Computed values

HSE gives MoLiN2H3 (P-6m2) a computed Eg of 2.38 eV.

r²SCAN+rVV10 predicts that cubic perovskite PaKO3 has a computed Eg of 3.44 eV.

HSE06+D3 predicts that BiCaLi (Pnma) has a computed Eg of 0.83 eV.

optB86b-vdW predicts that KTlCl4 (I41/a) has a computed Eg of 2.17 eV.

DD-r²SCANH with spin-orbit coupling predicts that YKS2 (R-3m) has a computed Eg of 4.08 eV. When YKS2 (R-3m) is measured, the optical gap is 4.01 eV (at room temperature, from photoluminescence excitation spectra, on an Eu-doped single crystal).

r²SCAN gives OsLaH6 (P-1) a computed Eg of 0.33 eV.

r²SCAN predicts that C15 Ni2Ca (Fd-3m) has a computed Eg of 0.00 eV. Experiment gives it a band gap of 0 eV (a metal, no gap).

HSE gives Bi2Mn2Ca (P-3m1) a computed Eg of 0.90 eV.

r²SCAN predicts that Tc2Ti3Si3C (P63/mcm) has a computed Eg of 0.00 eV.

r²SCAN predicts that BeLuF5 (I212121) has a computed Eg of 7.44 eV.

HSE predicts that RhHg3Se2F5 (C2/m) has a computed Eg of 1.58 eV.

HSE gives cubic MgNaH3 a computed Eg of 3.78 eV.

r²SCAN+rVV10 gives Na2InSn (P4/mmm) a computed Eg of 0.00 eV.

r²SCAN gives MoRb2O2F4 (Ama2) a computed Eg of 3.87 eV.

r²SCAN gives SnThS (I4/mmm) a computed Eg of 0.00 eV.

HSE predicts that CsK2BiF6 (Cmmm) has a computed Eg of 6.01 eV.

r²SCAN predicts that In2Cd2Mg4Te (I4/mmm) has a computed Eg of 0.00 eV.

r²SCAN predicts that NiP8 (I-4) has a computed Eg of 0.00 eV.

HSE gives SbAs3S6 (Pc) a computed Eg of 2.56 eV.

HSE gives K2PdCl4 (P4/mmm) a computed Eg of 3.09 eV. When it is measured, the optical gap is 1.83 eV (single crystal, 8 K, optical absorption).

HSE gives CoBaLiH6 (R3m) a computed Eg of 4.34 eV.

HSE gives H3O4N (R3) a computed Eg of 5.76 eV.

r²SCAN predicts that Sn4Pt4Nb3 (Pmm2) has a computed Eg of 0.00 eV.

GGA-PBE gives Ta2RhSe5 (Cmcm) a computed Eg of 0.00 eV.

r²SCAN+rVV10 gives Pb2ThGe2O8 (C2/m) a computed Eg of 3.89 eV.

r²SCAN+rVV10 predicts that YP12I3 (Cmc21) has a computed Eg of 0.40 eV.

HSE predicts that (C3H9S)2(B12H12) (R-3) has a computed Eg of 6.18 eV.

r²SCAN+rVV10 gives Ag2KP (I4/mmm) a computed Eg of 0.54 eV.

HSE gives ZnY2Se4 (Fd-3m) a computed Eg of 1.06 eV.

r²SCAN gives Na3K3H2Te2 (R-3m) a computed Eg of 3.19 eV.

HSE gives Nb2NaO4Br3 (Cmm2) a computed Eg of 1.43 eV.

r²SCAN+rVV10 predicts that LiSr2ReN4 (P21/m) has a computed Eg of 2.18 eV.